Computed values

[DFT (LDA)] YGa2AlN4 (Pm), biaxial ε_∥ = -1.6%, (001) plane: mean atomic volume = 12 Å³ per atom
[DFT-PBEsol] NbTaAl6 (C2/m): N(E) within ~0.2 eV of E_F = 0.135 states/eV per atom
[DFT-PBE] PbGe (F-43m): lattice parameter a = 6.451 angstrom, crystal density = 6.922 g/cm^3, avg. NN distance r_NN = 2.793 angstrom
[GW (G0W0@PBEsol)] molybdenum trioxide-II (P21/m): calculated energy gap = 3.2 eV; vs experiment: MoO3 (orthorhombic alpha-MoO3, Pnma): band gap 3.2 eV
[PET-MAD-S 1.6 (machine-learned potential)] Ga3Al2InN3P3 (P31m), +3% biaxial (11-20) strain at constant perpendicular cell length: total energy per atom referenced to zero strain = 23.74 meV atom⁻¹, mean biaxial stress (tension positive) = 7.404 GPa
[DFT-PBEsol] Sn2NS (P4/mmm) (remark: without LO-TO splitting): top zone-centre optical mode = 214 cm^-1
[PET-MAD-S 1.6 (machine-learned potential)] SnPbSi (P3m1) (remark: doubtful: it relaxed to a cell whose proportions differ from the given one's by over 8%): formation energy per atom = 0.2 eV per atom
[PBE+U] CsCrAs2O7 (P-1): lattice parameter a = 6.566 angstrom, b = 6.659 angstrom, c-axis length = 8.634 angstrom
[DFT-PBEsol] Ge3Si (C2/m), biaxial ε_∥ = +0.8%, (100) plane (remark: without LO-TO splitting): top zone-centre optical mode = 442 cm^-1
[MACE-MPA-0 (machine-learned potential)] SnGeSi2O8 (Immm): incompressibility = 233 GPa
[r2SCAN+D3(BJ)] ilmenite-type magnesium metagermanate: G_VRH = 110.8 GPa, Hill-averaged Young's modulus = 279.1 GPa, c11 = 390.0 GPa, c12 = 147.7 GPa, c13 = 90.34 GPa
[DFT (LDA)] BiSb3SeTe5 (Cm): mean atomic volume = 30 Å³ per atom
[PBE0] germanium carbide (P63mc), at the lattice parameters of SiC: calculated energy gap = 3.9 eV
[DFT-PBEsol] MgZnSe2 (R3m), +3% strain along the [0001] axis, no transverse cell relaxation: avg. NN distance r_NN = 2.500 angstrom, shortest Mg–neighbor distance in the first coordination shell = 2.553 angstrom, longest Mg bond length in the first coordination shell = 2.631 angstrom
[DFT-PBE] VMoC2 (P4/mmm), on the lattice of VNbC2: N(E) within ~0.2 eV of E_F = 0.617 states/eV per atom, average Fermi velocity = 5.017 10⁵ m/s, G_VRH = 168.6 GPa, Hill-averaged Young's modulus = 415.1 GPa, c11 = 477.5 GPa, c12 = 163.3 GPa
[SevenNet-0 (machine-learned potential)] barium disilicide (P6/mmm), at 1.5 GPa (remark: without LO-TO splitting): top zone-centre optical mode = 261 cm^-1; vs experiment: BaSi2 (orthorhombic, Pnma): highest zone-centre phonon 486 cm⁻¹ (film, Raman microscopy)
[PBE+D3(BJ)] CdZnTe2 (P3m1) (remark: without LO-TO splitting): top zone-centre optical mode = 176 cm^-1
[PET-MAD-S 1.6+D3(BJ) (machine-learned potential)] Ag2LiCl2Br (P3m1), biaxial ε_∥ = +3%, (0001) plane: mean atomic volume = 21 Å³ per atom
[DFT-PBE] Sr2HfZrO6 (I4/m) (remark: doubtful): hole conductivity effective mass (directional harmonic mean) = 2.250 m0
[MACE-MPA-0 (machine-learned potential)] Rh2Sb (Fm-3m): incompressibility = 147 GPa
[HSE06@PBE] WSeTe (P63mc), -1% uniaxial strain along [11-20]: calculated minimum direct band gap = 1.929 eV
[DFT-PBE] CaCu2O2 (I41/amd): mean atomic volume = 14 Å³ per atom
[PET-MAD-S 1.6 (machine-learned potential)] Ga2AlP3 (I-4m2), -2.4% biaxial strain in the (001) plane: total energy per atom referenced to zero strain = 9.719 meV atom⁻¹, mean biaxial stress (tension positive) = -3.293 GPa
[DFT (LDA)] Li2NaBi (Fm-3m), at the lattice parameters of Li2AgBi: avg. NN distance r_NN = 2.815 angstrom, average distance from the Na site to its 8 nearest neighbors = 2.815 angstrom
[BLYP] Cu5CoSn2 (Pmm2): formation energy per atom = 0.2 eV per atom
[DFT-PBEsol] MnGa6 (Cmcm), at the lattice parameters of MnAl6: N(E) within ~0.4 eV of E_F = 0.308 states/eV per atom
[DFT (LDA)] TaNbC2 (P-6m2), biaxial ε_∥ = -1.6%, (0001) plane: lowest Γ-point phonon frequency excluding acoustic modes (imaginary reported as negative) = 135.7 cm^-1
[PET-MAD-S 1.6 (machine-learned potential)] Sr2HfTiO6 (P4/mmm), under uniaxial strain of +1% in the [110] direction: total energy per atom referenced to zero strain = 1.195 meV atom⁻¹, uniaxial stress σ (positive in tension) = 2.938 GPa
[r2SCAN+D3(BJ)] In2Ga2Se3Te (P3m1): formation energy per atom = -0.6 eV per atom
[HSE06@PBE] NaInGeF6 (F-43m): calculated minimum direct band gap = 5.131 eV
[SevenNet-0 (machine-learned potential)] Rb2AgCrF6 (Fm-3m), -3% uniaxial strain along [110], other dimensions held: total energy per atom referenced to zero strain = 3.126 meV atom⁻¹, uniaxial stress σ (positive in tension) = -2.013 GPa
[r2SCAN+D3(BJ)] MgSn5O6 (Pm), at 2.5 GPa: calculated minimum direct band gap = 1.253 eV